DFT results

Within r2SCAN+rVV10, GaLiGe [F-43m] is found to have a magnetic moment of 0.00 μB/atom.
The (101) surface of AgY2 [Pnma] was studied in r2SCAN (remark: perhaps lowered by a distortion), where its surface energy equals 1.13 J m⁻².
Os2USi2 [I4/mmm] was studied in r2SCAN, where its ΔEf equals -0.68 eV atom⁻¹.
Within PBEsol, TiN/(AlN)_9/GaN at ε = −2.4% with In in layer 3 of the channel (remark: planes in order from the GaN) is found to have an areal carrier density of 19.1 10¹²/cm², a mean energy barrier height of 1.94 eV, a minimum nitride-plane buckling of 0.60 angstrom, a depth of the 2DEG in the channel of 5.76 angstrom and a subband splitting energy of 1.18 eV.
Within r2SCAN, BaSnAs2O6 [R-3m] is found to have a V/N of 15.2 A^3/atom.
TaTmSr2O6 [P21/c] was studied in r2SCAN, where its V/N equals 13.8 A^3/atom. When TaTmSr2O6 (P21/c) is measured, the volume is 13.90 Å³/atom (diffraction).
AlIn3Sb4 (ε = −1%) was studied in VASP (HSE06, coarse mesh), where its log10 of the direct electron Auger coefficient Cn equals -28.98 cm⁶/s, its log10 of the direct Auger recombination coefficient for holes equals -28.81 cm⁶/s and its energy of the lowest X or L valley above the Γ valley equals 0.321 eV.
Within the study of a defect in DD-RSH-CAM (on r2SCAN's structures), a vacancy on the Cl sublattice in SrRb2Cl4 [C2] is found to have a DD-RSH-CAM depth of the anion-vacancy donor level below the CBM of 1.70 eV, an EA − E_VBM of the defect (DD-RSH-CAM) of 7.56 eV and a deepest defect level from the nearest band edge (DD-RSH-CAM) of 1.70 eV.
The (221) surface of AuSr [Pm-3m] was studied in PBE, where its surface energy equals 0.52 J m⁻².
Within r2SCAN+rVV10, SnTl2F6 [P-3m1] is found to have a ΔEf of -2.49 eV atom⁻¹.
InPtTh [P-62m] was studied in r2SCAN, where its ΔEf equals -1.09 eV atom⁻¹.
Within VASP (PBEsol), TiOs (B2) at Os richness 0.7 is found to have an average surface energy of 2.98 J m⁻², a {100} facet fraction of 33.8 %, an area fraction of the dominant facets of 48.5 % and a work-function variation of 432 meV.